According to PBEsol+D3(BJ), the (11-20) surface of InAu2Sb (R-3m) (10.4 Å film) (remark: doubtful: it includes the strain energy of another functional's geometry) has a surface energy per unit area of 1.2 J m-2.

According to PBEsol, a sheet of FeNb2S6 (C2/m) (2 layers) has a net magnetic moment μ of 0.2 Bohr magnetons per atom.

At the LDA level, CdCaBaPAs (Cmc2_1) (remark: doubtful: it includes the strain energy of another functional's geometry) shows a formation energy of -1.0 eV/atom.

At the rev-vdW-DF2 level, a sheet of MoSeTe (P63mc) (2 layers) shows a mean nearest-neighbour distance of 2.610 Å, a separation of the outermost nuclei along the surface normal of 10.27 Å and a mean interlayer d-spacing of 6.772 Å.

According to HSE06, a (111) slab of IrCa6Sr2 (Fm-3m) (13.0 Å slab) has a calculated VBM–CBM gap of 0.0 eV.

According to HSE06, the (110) surface of Zr2TiNbN4 (P4mm) (4.4 Å film) has a WF of 2.7 eV.

When undoped AuRbCl4 (layered ABX4 type, monoclinic, C2/c) is measured, the optical gap is 2.37 eV (powder absorption spectroscopy). At the HSE06 level, a Pt_Au center in AuRbCl4 (C2/c) (1 of 6 replaced) shows a calculated max. energy gap near EF of 1.488 eV, a calculated energy gap between occupied and unoccupied states of 1.488 eV, a net μ_spin per cell of 1 Bohr magnetons and a largest single-site spin moment (m_max) of 0.548 Bohr magnetons.

When PbMoO4 (I41/a) is measured, the volume is 14.90 Å³/atom (diffraction). According to SevenNet-l3i5 (machine-learned potential), PbMoO4 (I4_1md) has an average volume per atom of 15 Å³/atom.

According to MACE-MPA-0 (machine-learned potential), a (11-20) slab of AuCaAs (P-6m2) (15.2 Å slab) has a surface energy per unit area of 0.8 J m-2.

According to r2SCAN+SOC, a (110) slab of VHf4N4 (I4/m) (14.6 Å slab) has a WF of 2.9 eV.

According to PBEsol+D3(BJ), Rb2TeSe2 (Cmc2_1) (remark: doubtful: it includes the strain energy of another functional's geometry) has a formation energy of -0.8 eV/atom.

At the DD-r2SCANH level, VSr2PO7 (Cm) shows a calculated max. energy gap near EF of 6.921 eV and a calculated energy gap between occupied and unoccupied states of 6.921 eV.

According to mBEEF, a (110) slab of Hg2SeTe (Pmn2_1) (12.0 Å slab) (remark: doubtful: the cells may differ in a second way, such as a distortion that only some of them made, so their differences needn't come from the stated change) has a VBM depth below vacuum of 5.8 eV.

At the HISS level, a (11-20) slab of Al2NiPtTi2 (P-6m2) (4.3 Å slab) shows a calculated VBM–CBM gap of 0.0 eV.

According to r2SCAN+SOC, the (100) surface of V6Mo (C2/m) (4.4 Å film) has a surface energy per unit area of 3.0 J m-2.

According to HSE06, a (100) slab of Zn3Cd2Se5 (I-4m2) (4.1 Å slab) has a mean nearest-neighbour distance of 2.441 Å, a film thickness (nucleus to nucleus) of 2.651 Å and a shortest interatomic distance d_min of 2.378 Å.